Computed values

| crystal | symmetry | case | theory | remark | result | lab value |
|---|---|---|---|---|---|---|
| Ru3Co2Ga5 | R-3m | -1.5% biaxial strain in the (0001) plane | SevenNet-0 (machine-learned potential) | - | average volume per atom 13.1 A^3/atom | - |
| orthorhombic PbAl2SnO6 | Imm2, no. 44 | - | HSE06@PBE | - | calculated lowest direct bandgap 3.184 eV | - |
| hexagonal AgCr3F10 | P63mc, no. 186 | - | PBE+U | - | net magnetic moment μ 0.64 μ_B/atom | - |
| InAlSb2 | P-4m2 | +2% biaxial strain in the (110) plane, other dimensions held | MACE-MPA-0 (machine-learned potential) | - | strain-induced change in total energy 7.816 meV per atom; average in-plane normal stress (+ tensile, − compressive) 1.826 GPa | - |
| MgZn2O3 | P3m1 | - | PBE+D3(BJ) | - | calculated lowest direct bandgap 1.272 eV | MgZn2O3 (alloy, P63mc): band gap = 3.99 eV (film, optical transmission) |
| monoclinic In2Al2As3Sb | Pm, no. 6 | - | r²SCAN | - | lattice parameter a 6.010 Å; length of lattice vector b 4.253 Å; lattice constant c 8.490 Å; D_calc 4.822 g/cm^3; average nearest-neighbor distance 2.526 Å; lattice angle β of the conventional cell 90.21 ° | - |
| tetragonal barium ditelluride | I4/mcm, no. 140 | (001) in-plane biaxial strain of +2% | PET-OMAD-S (machine-learned potential) | without LO-TO splitting | maximum zone-center phonon frequency (no LO-TO splitting) 175 1/cm | - |
| monoclinic W2SiGe | C2/m, no. 12 | - | r²SCAN | - | average volume per atom 14.9 A^3/atom | - |
| rhombohedral WNi | R-3m, no. 166 | - | GGA-PBEsol | - | formation energy 0.23 eV atom⁻¹ | - |
| SrAlP | P4/nmm | on the lattice of SrSnP | r²SCAN | - | density of states within about 0.2 eV of the Fermi energy 0.192 states/eV per atom | - |
| TaAsCl | - | ultrathin sheet | PET-MAD-S 1.6 (machine-learned potential) | without LO-TO splitting | maximum zone-center phonon frequency (no LO-TO splitting) 299 1/cm | - |
| tetragonal DyCeFe2Si2 | P4mm, no. 99 | - | PET-OMat-S (machine-learned potential) | without LO-TO splitting | maximum zone-center phonon frequency (no LO-TO splitting) 378 1/cm | - |
| monoclinic TiPtS2Se2 | P2/m, no. 10 | - | MACE-MPA-0+D3(BJ) (machine-learned potential) | - | formation energy -0.75 eV atom⁻¹ | - |
| hexagonal potassium nonachlorodimolybdate(III) | P63/mmc, no. 194 | - | MACE-MPA-0+D3(BJ) (machine-learned potential) | - | formation energy -1.58 eV atom⁻¹ | - |
| SnS2 | - | sheet | HSE06 | - | calculated band gap 2.40 eV | - |
| clinocervantite (diantimony tetroxide) | - | - | GLLB-SC | - | calculated band gap 3.58 eV | SbO2 (phase not stated): optical gap = 2.95 eV (UV spectroscopy) |
| hexagonal Cu4Zn | P-6m2, no. 187 | under +1.8% shear between [0001] and [11-20] | GGA-PBE | - | average nearest-neighbor distance 2.562 Å; smallest first-neighbour distance of zinc 2.606 Å; maximum first-shell bond length around zinc 2.648 Å | - |
| cubic cuprous sulfide | Pn-3m, no. 224 | - | HSE06 | - | calculated lowest direct bandgap 2.101 eV | Cu2S (γ): smallest direct gap = 1.7 eV (film, 300 K, transmission and reflection) |
| Ti2TaMoSi4 | Pmm2 | +0.75% biaxial strain in the (001) plane | GGA-PBE | - | average volume per atom 15.2 A^3/atom | - |
| cubic lead metasilicate | Pm-3m, no. 221 | - | PBE+SOC | - | calculated band gap 1.16 eV | - |
| GeSi3 | R3m | at 1 GPa | GFN1-xTB (tight binding) | - | lowest ω_opt(Γ) (< 0 if imaginary) 77.10 1/cm | - |
| monoclinic Li3FeNi4O8 | C2/m, no. 12 | - | PBE+U | - | net magnetic moment μ 0.69 μ_B/atom | - |
| α-tungsten monoboride | - | (001) biaxial strain, ε∥ = +1.6%, ε⊥ = 0 | r²SCAN | - | density of states within about 0.2 eV of the Fermi energy 0.291 states/eV per atom; strain-induced change in total energy 12.81 meV per atom; average in-plane normal stress (+ tensile, − compressive) 12.30 GPa | - |
| hexagonal LuSc2Mn3O9 | P63cm, no. 185 | - | PBE+U | - | net magnetic moment μ 0.00 μ_B/atom | - |
| monoclinic RbLiF2 | C2/c, no. 15 | [100] axis strained uniaxially by +2.4% | GGA-PBEsol | - | CBM effective mass 0.54 m0 | - |
| trigonal InGaN2 | P3m1, no. 156 | under +3.6% shear between [0001] and [1-100] | GW (G0W0@PBE) | - | calculated band gap 0.93 eV | In0.5Ga0.5N (alloy, wurtzite, P63mc): band gap = 1.75 eV (film, 295 K, optical absorption) |
| tetragonal Ni3CuAl4 | P4/mmm, no. 123 | [001] axis strained uniaxially by +1.5% | GGA-PBEsol | - | lattice parameter a 4.042 Å; lattice constant c 5.900 Å; D_calc 5.989 g/cm^3; average nearest-neighbor distance 2.492 Å; smallest first-neighbour distance of copper 2.521 Å; maximum first-shell bond length around copper 2.521 Å | - |
| Hf2ZrSiO8 | R3m | - | GGA-PBE | doubtful: it includes the strain energy of another functional's geometry | formation energy -3.03 eV atom⁻¹ | - |
| rhombohedral BFO | R3c, no. 161 | (0001) in-plane biaxial strain of -0.5% | GGA-PBE | not the ground state | calculated band gap 0.00 eV | - |
| trigonal cuprous aluminate | P3m1, no. 156 | in the unit cell of CuGaO2 | GGA-PBE | - | density of states within about 0.2 eV of the Fermi energy 0.367 states/eV per atom; avg. Fermi velocity vF 1.308 10⁵ m/s | - |
| orthorhombic TaV3O8 | Amm2, no. 38 | [010] axis strained uniaxially by -1% | GGA-PBEsol | - | lattice parameter a 5.930 Å; length of lattice vector b 5.664 Å; lattice constant c 8.555 Å; D_calc 5.338 g/cm^3; average nearest-neighbor distance 1.819 Å; smallest first-neighbour distance of vanadium 1.681 Å | - |
| In2GaAlO6 | P-6m2 | +1.2% biaxial strain in the (0001) plane | MACE-MPA-0 (machine-learned potential) | - | strain-induced change in total energy 2.928 meV per atom; average in-plane normal stress (+ tensile, − compressive) 3.289 GPa | - |